First-principles data

formula & symmetry & case & theory & remark & result & experiment \\
\hline
Sr4Mg3 & P6/mmm & neutral O interstitial, 42-atom cell, Mg-rich & rev-vdW-DF2 & doubtful: it includes the strain energy of another functional's geometry & formation energy -5.73 eV & - \\
Ga₂In₃Tl₃C₆ & Pm & - & r²SCAN & doubtful: the cell and its end members may not have kept one structure & mixing energy relative to In₃Ga₅C₆ and Tl₅In₃C₆ in the Pm structure 42.89 meV atom⁻¹ & - \\
Pd₄Y₃Mg & P4/mmm & - & GGA-PBEsol & - & electronic density of states near the Fermi level (within about 0.4 eV) 0.515 states/eV per atom & - \\
FeB-type TiSi & Pnma & (1 1 0) facet, 6.3 Å slab & vdW-DF-cx & - & work function φ 3.89 eV & - \\
Al₃Cu₂ & Fmmm & - & r²SCAN+rVV10 & - & electronic density of states near the Fermi level (within about 0.4 eV) 0.323 states/eV per atom & - \\
AlInCl₆ & C2 & 2D slab, thickness of 2 layers & r²SCAN+D3(BJ) & - & cleavage energy E_cl 0.19 J/m2 & - \\
La4AlGa3O12 & P-1 & - & r²SCAN & - & relative permittivity ε_r (electronic contribution, averaged over directions) 4.563; n_∞ (orientational average) 2.136 & - \\
Ti₂ZrHfN₄ & R3̄m & (112̄0) facet, 7.8 Å slab & HSE & - & calculated bandgap energy 0.00 eV & - \\
Cu₂Ti & Fd3̄m & substitutional vanadium on the titanium site, site fraction 1/8 & r²SCAN & - & substitutional energy 0.34 eV & - \\
YRbS₂ & R3̄m & substitutional cesium on the rubidium site, site fraction 1/7 & HSE06@PBE & - & calculated maximum gap around the Fermi energy 3.356 eV; calculated occupied-unoccupied gap 3.356 eV & YRbS2 (R-3m): band gap = 4.04 eV (doped, band edge in photoluminescence excitation) \\
Ir₄ScSr₂Ge₃ & P4̄m2 & neutral iridium self-interstitial, 30-atom supercell & r²SCAN & - & maximum displacement of a host atom from its unrelaxed position 1.187 Å & - \\
NiHf₂C & Cmcm & (1 1 0) facet, 6.5 Å slab & r²SCAN & - & mean NN distance 2.249 Å; distance between the top and bottom atomic planes of the slab 5.883 Å; smallest interatomic separation 2.112 Å & - \\
Mg9InGa2 & P4/mmm & Si substituting for Ga, 1 in 8 & GGA-PBEsol & - & substitutional energy 0.37 eV & - \\
Co₂Zr₃Mg & P4/mmm & (1 1 0) facet, 4.3 Å slab & r²SCAN & - & net magnetic moment μ 0.02 μ_B/atom & - \\
In₅MgSe₈ & I4̄m2 & - & r²SCAN & - & unit-cell parameter a 8.095 Å; c-axis length 11.45 Å & - \\
Sc2TaNbGe2 & P-4m2 & (001) surface, 14.7 Å film & GGA-PBEsol & - & calculated bandgap energy 0.00 eV & - \\